According to r²SCAN, tetragonal LiMn<sub>8</sub>Ge<sub>3</sub> (space group #119) has a calculated band gap E<sub>g</sub> of 0.00 eV.

At the r²SCAN+rVV10 level, monoclinic Fe<sub>2</sub>TeO<sub>6</sub> (space group #4) shows a calculated band gap E<sub>g</sub> of 1.30 eV.

At the HSE level, trigonal Cu<sub>2</sub>S (space group #164) shows a calculated band gap E<sub>g</sub> of 0.00 eV. As measured, Cu2S (P21/c) has a band gap of 1.2 eV (p-type).

According to HSE, monoclinic AgAuBr<sub>4</sub> (space group #15) has a calculated band gap E<sub>g</sub> of 1.23 eV.

At the HSE06+D3 level, α-MnTe (space group P63/mmc) shows a calculated band gap E<sub>g</sub> of 1.27 eV. Experimentally, MnTe (P63/mmc) has a band gap of 1.27 eV (NiAs type).

At the r²SCAN+rVV10 level, Lu2OsCl2 (space group R-3m) (no spin) shows a calculated band gap E<sub>g</sub> of 0.00 eV.

At the HSE level, rhombohedral SrBi<sub>2</sub>Te<sub>4</sub> (space group #166) shows a calculated band gap E<sub>g</sub> of 1.12 eV.

According to HSE, rhombohedral Ba<sub>3</sub>Cd<sub>2</sub>O<sub>3</sub>S<sub>2</sub> (space group #160) has a calculated band gap E<sub>g</sub> of 3.17 eV.

According to HSE, orthorhombic HgIBr (space group #31) has a calculated band gap E<sub>g</sub> of 2.28 eV. In the lab, HgIBr (alloy, Cmc21) shows a band gap of 2.7 eV (approximate absorption edge from UV-vis diffuse reflectance).

According to r²SCAN, hexagonal LiLuGa<sub>4</sub> (space group #187) has a calculated band gap E<sub>g</sub> of 0.00 eV.

At the r²SCAN level, MnCo2B3 (space group Cmcm) shows a calculated band gap E<sub>g</sub> of 0.00 eV.

At the HSE level, zabuyelite (Li<sub>2</sub>CO<sub>3</sub>) (space group #15) shows a calculated band gap E<sub>g</sub> of 7.28 eV. In experiments on Li2CO3 (C2/c), the optical gap is 7.5 eV (roughly, between 7.1 and 7.6 eV by the onset's assumed shape, at 295 K, by reflection electron energy loss spectroscopy).

According to r²SCAN+rVV10, rhombohedral Ca<sub>2</sub>PCl (space group #166) has a calculated band gap E<sub>g</sub> of 1.71 eV.

At the r²SCAN level, monoclinic Y<sub>4</sub>MgSe<sub>3</sub>S<sub>4</sub> (space group #8) shows a calculated band gap E<sub>g</sub> of 1.40 eV.

According to HSE, orthorhombic NaCuSe<sub>2</sub> (space group #58) has a calculated band gap E<sub>g</sub> of 0.93 eV.

At the GGA-PBE level, tetragonal CsSr<sub>2</sub>TaNb<sub>2</sub>O<sub>8</sub>S<sub>2</sub> (space group #123) shows a calculated band gap E<sub>g</sub> of 1.30 eV.

According to HSE, orthorhombic SrCaTiO<sub>4</sub> (space group #39) has a calculated band gap E<sub>g</sub> of 3.60 eV.

According to PBE0, cubic Cs<sub>2</sub>MgCdH<sub>6</sub> (space group #225) has a calculated band gap E<sub>g</sub> of 1.92 eV.

At the HSE level, BaBeTiO4 (space group P63) shows a calculated band gap E<sub>g</sub> of 5.89 eV.

According to GGA-PBE, Co2Pt5Sn (space group P4/mmm) has a calculated band gap E<sub>g</sub> of 0.00 eV.

At the r²SCANh level, monoclinic ordered SiSe<sub>0.5</sub>S<sub>1.5</sub> (space group #4) shows a calculated band gap E<sub>g</sub> of 3.73 eV.

At the r²SCAN level, hexagonal LiRuO<sub>3</sub> (space group #182) shows a calculated band gap E<sub>g</sub> of 0.00 eV.

According to HSE, tetragonal LaBiV<sub>2</sub>O<sub>8</sub> (space group #119) has a calculated band gap E<sub>g</sub> of 4.43 eV.

At the r²SCAN level, hexagonal U<sub>2</sub>V<sub>3</sub>P (space group #194) shows a calculated band gap E<sub>g</sub> of 0.00 eV.

According to HSE, SbIBr2Cl6 (space group C2, #5) has a calculated band gap E<sub>g</sub> of 2.66 eV.

According to r²SCAN+U, monoclinic Li<sub>2</sub>NbVO<sub>6</sub> (space group #5) (NM calculation) has a calculated band gap E<sub>g</sub> of 2.82 eV.

According to HSE, tetragonal RbLuTa<sub>2</sub>O<sub>7</sub> (space group #119) has a calculated band gap E<sub>g</sub> of 3.66 eV.

At the r²SCAN+U level, Ra2MnCl6 (space group R-3) shows a calculated band gap E<sub>g</sub> of 4.23 eV.

At the HSE level, Ac3Au3Sb4 (space group I-43d) shows a calculated band gap E<sub>g</sub> of 0.97 eV.

According to HSE, rhombohedral Na<sub>3</sub>O(CN) (space group #160) has a calculated band gap E<sub>g</sub> of 4.48 eV.

At the HSE level, tetragonal K<sub>2</sub>Nb<sub>2</sub>F<sub>11</sub> (space group #139) shows a calculated band gap E<sub>g</sub> of 0.00 eV.

At the r²SCAN level, rhombohedral La<sub>2</sub>CeO<sub>5</sub> (space group #166) shows a calculated band gap E<sub>g</sub> of 2.23 eV.